MACE-MPA-0 (a learned potential that was trained on PBE), at its own relaxed structure and not DFT's run on orthorhombic CaCl2 (Pnnm) (remark: in space group P4_2/mnm) finished: ΔHf = -2.40 eV/atom [measured: formation enthalpy = -795.1 kJ/mol, or -2.747 eV/atom (298 K, Kubaschewski thermochemical tables)]
r2SCAN+rVV10 run on CrB-type ScSi finished: length of lattice vector a = 3.983 Å, b = 9.873 Å, c = 3.657 Å [measured: a = 3.988, b = 9.882, c = 3.659 Å (powder, experimental cell quoted from ICSD 42946, on the paper's own axes)]
r2SCAN+U+rVV10 run on FeTe₂O₅Br (No. 14) (remark: in its own antiferromagnetic order) finished: magnetic moment per atom = 0.00 μ_B/atom
r2SCAN0 run on SrMgF₄ (No. 4) finished: theoretical smallest direct band-gap energy Eg,dir = 10.45 eV
revTPSS run on β-Bi₂Mo₂O₉ finished: ΔHf = -1.69 eV/atom
HSE06+D3 run on Hg3Se2Br2 (C2/m) finished: theoretical smallest direct band-gap energy Eg,dir = 2.38 eV [measured: band gap = 2.22 eV (direct)]
r2SCAN+D4 run on antifluorite Be₂C finished: length of lattice vector a = 4.311 Å [measured: a = 4.342 Å (fluorite type)]
vdW-DF-cx run on Nb₂CAs MAX phase finished: ΔHf = -0.75 eV/atom